DFT results

* CdHg<sub>3</sub>S<sub>4</sub> (cadmium mercury sulfide) (R3m), [1-100] axis strained uniaxially by +1.6%: PET-OMAD-S+D3(BJ) (machine-learned potential) energy relative to the unstrained cell 0.802 meV/atom, uniaxial stress, positive in tension 0.655 GPa
* MnAl<sub>2</sub>PbO<sub>6</sub> (manganese aluminum lead oxide) (R3): MACE-MPA-0 (machine-learned potential) (remark: not the ground state) elastic constant C44 42.69 GPa, Poisson's ratio (Hill average) 0.345, longitudinal speed of sound in a polycrystal 6.031 km/s, transverse speed of sound in a polycrystal 2.932 km/s, elastic Debye temperature 444.9 K
* PbMg<sub>5</sub>Se<sub>4</sub>Te<sub>2</sub> (P3m1): HSE06 hybrid DFT volume 30.6 Å³/atom
* Nb<sub>2</sub>SnSe<sub>6</sub> (niobium tin selenide) (C2/m): r²SCAN+rVV10 formation energy -0.76 eV/atom
* PtAgF6 (R-3): r2SCAN meta-GGA volume 13.6 Å³/atom
* MgZnC<sub>2</sub>N<sub>4</sub> (R-3m): DFT (PBEsol) elastic constant C13 73.66 GPa, elastic constant C33 397.2 GPa, elastic constant C44 5.75 GPa, Poisson's ratio (Hill average) 0.385
* InSbSTe<sub>2</sub> (Cm): DFT (PBEsol) density 6.248 g/cm³, mean distance to the nearest neighbour 2.766 Å, lattice constant a 18.68 Å, lattice constant b 4.211 Å, lattice constant c 7.134 Å, β of the conventional cell 97.20 °
* lead tetroxide (Pb<sub>3</sub>O<sub>4</sub>) (Pbam), [100] axis strained uniaxially by -0.5%: optB88-vdW volume 17.6 Å³/atom [measured: unstrained Pb3O4 (P42/mbc): volume 18.20 Å³/atom (293 K, diffraction)]
* MoTaS<sub>4</sub> (molybdenum tantalum sulfide) (Pmmn): mBEEF (remark: doubtful: it includes the strain energy of another functional's geometry) formation energy -0.93 eV/atom
* sulphur (S) (C2/c), at a pressure of 6 GPa: PBEsol0 calculated band gap 3.39 eV [measured: S (Fddd) at ambient pressure: band gap 2.65 eV (direct)]
* TaNb<sub>3</sub>B<sub>4</sub> (tantalum niobium boride) (Pm-3m), [110] axis strained uniaxially by +1.6%: HSE06 hybrid DFT volume 12.1 Å³/atom
* PdCu2Si (Amm2): WC (remark: doubtful) mean Fermi velocity 6.885 10⁵ m/s
* intermetallic Co<sub>4</sub>PtFe (Pmm2): OFR2 density of states within about 0.2 eV of the Fermi level 0.882 states/eV per atom, spin polarisation near the Fermi level -64.64 %, largest spin moment on one atom 2.754 μB
* intermetallic Mo<sub>2</sub>Ni (I4/mcm): DFT-LDA (remark: doubtful: it includes the strain energy of another functional's geometry) formation energy 0.06 eV/atom
* intermetallic MnCo<sub>2</sub>Zn (Fm-3m): r2SCAN meta-GGA formation energy 0.00 eV/atom
* intermetallic ZrCuAl (Imma), +3% [010] uniaxial strain, lateral dimensions fixed: DFT-LDA calculated band gap 0.00 eV